Simulation summary

GaNbF6 in P-1 by r²SCAN -> calculated energy gap 3.16 eV
Li2CdSiSe3Te in Cm by HSE -> calculated energy gap 2.41 eV
AlCu6Y2(10-10) in P-3m1, t_film = 13.9 Å by SOGGA -> calculated energy gap 0.00 eV
Au2ScYGe2(11-20) in P3m1, t_film = 4.4 Å by HSE (remark: doubtful) -> calculated energy gap 0.25 eV
ordered Zn0.25Cd0.25Hg0.5Te in P-42m by r²SCAN (remark: doubtful) -> calculated energy gap 0.37 eV
Al5Pt2Ni2Si3 in Fmm2 by GGA-PBEsol -> calculated energy gap 0.00 eV
Ni2Pt(010) in C2/m, t_film = 7.3 Å by HSE -> calculated energy gap 0.00 eV
Ga3ZnHf3 in C2/m by HSE -> calculated energy gap 0.00 eV
HfAuAl in P-62m by HSE -> calculated energy gap 0.00 eV
WMoPd4 in P4/mmm by HSE -> calculated energy gap 0.00 eV
PtPdTe2Se2 in Pc, (010) surface, 6.5 Å film by HSE -> calculated energy gap 0.88 eV
wolframite-type WMgO4(001) in P2/c, t_film = 9.9 Å by WC -> calculated energy gap 3.20 eV; vs experiment: bulk WMgO4 (wolframite, monoclinic, P2/c): band gap = 4.06 eV
K2VBr6 in C2/m by HSE -> calculated energy gap 1.80 eV
Ir4TiSc3(110) in P4/mmm, t_film = 6.6 Å by HSE -> calculated energy gap 0.00 eV
Ru2Ni2Cu in I4/mmm, (110) surface, 7.4 Å film by BEEF-vdW -> calculated energy gap 0.00 eV
Ru6Pt in R-3m, (11-20) surface, 5.4 Å film by HSE -> calculated energy gap 0.00 eV